Computed values

crystal & symmetry & system & measured & functional & theoretical band gap [eV] \\
\hline
rhombohedral GeTeF$_{6}$ & R$\bar{3}$, #148 & under 5 GPa pressure & - & DFT-HSE06 & 3.16 \\
monoclinic Nb$_{10}$PdPt & C2/m, #12 & - & - & DFT-r2SCAN & 0.00 \\
La3HfN2 & I4/mmm & - & - & mBEEF & 0.00 \\
hexagonal cadmium telluride & - & - & CdTe (P63mc): band gap 1.47 eV (film, UV-Vis absorption) & DFT-PBEsol & 0.68 \\